First-principles data

tetragonal barium manganese antimonide BaMnSb2 (I4/mmm) (uniaxial [110] strain of +0.75%) was studied in AM05, where its largest spin moment on one atom equals 4.081 μB. When BaMnSb2 (I4/mmm) is measured, the ordered moment is 3.95 μB (for Mn, at 4 K, by neutron diffraction, on a single crystal).
A freestanding sheet of tungsten molybdenum oxide WMo3O12 was studied in r²SCAN, where its lattice constant a equals 3.844 Å, its lattice constant b equals 7.382 Å, its mean distance to the nearest neighbour equals 1.767 Å, its height between the outermost atoms equals 6.344 Å, its shortest distance from Mo to its first shell of neighbours equals 1.666 Å and its longest distance from Mo to its first shell of neighbours equals 2.120 Å.
cubic BaTiO3 (Pm-3m) (-1.5% biaxial strain in the (110) plane) was studied in PBEsol, where its mean electron mass equals 0.55 electron masses. When unstrained BaTiO3 (phase not stated) is measured, the electron mass is 10 m_e (smallest effective mass, slightly oxygen-deficient).
Within GFN1-xTB (tight binding), orthorhombic SbB3N4 (Imm2) is found to have a lowest optical phonon at the zone centre (negative if imaginary) of -130.6 cm⁻¹.
Within PBE, rhombohedral NiAl intermetallic (R-3m) (under biaxial strain of +0.8% in the (0001) plane) is found to have a lattice constant a of 2.753 Å, a lattice constant c of 11.66 Å, a density of 5.577 g/cm³, a mean distance to the nearest neighbour of 2.511 Å, a shortest distance from Al to its first shell of neighbours of 2.511 Å and a longest distance from Al to its first shell of neighbours of 2.753 Å. In the lab, unstrained NiAl (B2, Pm-3m) shows a density of 5.9 g/cm³.
KScHf2O6 (Amm2) (at 2.5 GPa) was studied in GLLB-SC, where its mean electron mass equals 2.26 electron masses.
HfZr2TiO8 (I-42m) (+3% uniaxial strain along [100], other dimensions held) was studied in PBEsol, where its mean electron mass equals 2.75 electron masses.
Within PBE, La2SO6 (C2/c) (-0.8% biaxial strain in the (010) plane) is found to have a volume of 14 Å³ per atom.
beta-quartz SiO2 (uniaxial [1-100] strain of -1.2%) was studied in SevenNet-0 (machine-learned potential), where its volume equals 14 Å³ per atom. Experiment gives unstrained SiO2 (P6222) a volume of 13.23 Å³/atom (diffraction).
Within PBE, monoclinic SnSi3Ge4 (Pm) is found to have a volume of 24 Å³ per atom.
Within PBE, SnGeSi2O8 (P2/m) is found to have a mean electron mass of 0.28 electron masses.
Within PBE+D3(BJ), monoclinic BiSbSe3 (C2/m) (remark: doubtful: the gap is so narrow that the bands may be crossed or inverted) is found to have a theoretical band gap of 0.0 eV.
Within r²SCAN, trigonal scandium gallium nitride ScGaN2 (P3m1) is found to have a hole mass (harmonic mean over directions) of 2.528 m_e.
rhombohedral IrPt intermetallic (R-3m) (under biaxial strain of -1.5% in the (10-10) plane) was studied in MACE-MPA-0 (machine-learned potential) (remark: without LO-TO splitting), where its top optical phonon equals 191 cm⁻¹.
K2PtC2 (P-3m1) (+1% uniaxial strain along [11-20]) was studied in r²SCAN, where its lattice constant a equals 5.127 Å, its lattice constant c equals 5.197 Å, its density equals 4.142 g/cm³, its mean distance to the nearest neighbour equals 2.099 Å, its shortest distance from K to its first shell of neighbours equals 2.999 Å and its longest distance from K to its first shell of neighbours equals 3.025 Å. Experimentally, unstrained K2PtC2 (P-3m1) has a = 5.094, c = 5.227 Å (4 K, neutron powder diffraction).
Within PET-MAD-S 1.6 (machine-learned potential), trigonal Ge2Si9C (P3m1) is found to have a shear modulus (Hill average) of 56.63 GPa, a Young's modulus (Hill average) of 141.2 GPa, an elastic constant C11 of 164.7 GPa, an elastic constant C12 of 56.12 GPa, an elastic constant C13 of 47.22 GPa and an elastic constant C33 of 206.8 GPa.
Within GW (G0W0@PBE), diamond (C) is found to have a theoretical band gap of 5.4 eV. Measurements on it find a band gap of 5.33 eV (diamond).
Sn4SSe2Te (Pmm2) (+2% biaxial strain in the (001) plane) was studied in PBEsol, where its lattice constant a equals 4.293 Å, its lattice constant b equals 6.129 Å, its lattice constant c equals 8.366 Å, its density equals 5.978 g/cm³, its mean distance to the nearest neighbour equals 2.904 Å and its shortest distance from Sn to its first shell of neighbours equals 2.807 Å.
cubic NiSc intermetallic (Pm-3m) was studied in MS2 (remark: doubtful: the k-mesh, or the interpolation on it, may be too coarse), where its density of states within about 0.2 eV of the Fermi level equals 0.644 states/eV per atom.
Within PBEsol, rhombohedral bismuth scandium oxide BiScO3 (R3c) (under biaxial strain of -0.5% in the (0001) plane) is found to have a volume of 13 Å³ per atom. In experiments on unstrained BiScO3 (C2), the volume is 13.73 Å³/atom (diffraction).
trigonal titanium oxide TiO2 (P3_221) was studied in rSCAN, where its volume equals 20 Å³ per atom. In the lab, TiO2 (P42/mnm) shows a volume of 10.40 Å³/atom (diffraction).
Within BLYP, a sheet of NbSnS4 is found to have a density of states within about 0.2 eV of the Fermi level of 0.461 states/eV per atom.
HfTiSe4 (P-4m2) was studied in r²SCAN, where its theoretical band gap equals 0.2 eV.
Within PET-OMat-S (machine-learned potential), tetragonal thallium zinc chloride Tl3ZnCl5 (I4/mcm) is found to have a lowest optical phonon at the zone centre (negative if imaginary) of -40.01 cm⁻¹.
WMo3N4 (C2/m) (+6.75% shear strain between [100] and [010]) was studied in PET-OMAD-S (machine-learned potential), where its energy relative to the unstrained cell equals 38.45 meV/atom and its shear stress equals 18.58 GPa.
Within r2SCAN+D3(BJ), monoclinic As4SeS (Pc) (pressure: 2 GPa) is found to have a volume of 21 Å³ per atom.
rhombohedral titanium aluminum oxide TiAl3O6 (R3) (under biaxial strain of +1.5% in the (0001) plane) was studied in PBEsol, where its net moment equals 0.1 μB per atom.
wurtzite CdO was studied in PET-OMat-S (machine-learned potential), where its bulk modulus equals 92 GPa. Measurements on CdO (Fm-3m) find a bulk modulus of 147 GPa (powder, high-pressure X-ray diffraction).
Within PBE, trigonal SnSiGe2 (P3m1) (uniaxial [11-20] strain of -1.2%) is found to have a volume of 26 Å³ per atom.
Within PBE, orthorhombic tantalum niobium phosphide TaNb5P6 (Imm2) is found to have a volume of 16 Å³ per atom.
Within PBE, orthorhombic Sn2GeSiO8 (Pmmm) is found to have an energy of formation of -1.7 eV per atom.
TiMoCoAl (Pmmm) (-1.5% biaxial strain in the (010) plane) was studied in EAM (force field) (remark: doubtful: it relaxed to a cell whose proportions differ from the given one's by over 8%; without LO-TO splitting), where its top optical phonon equals 326 cm⁻¹.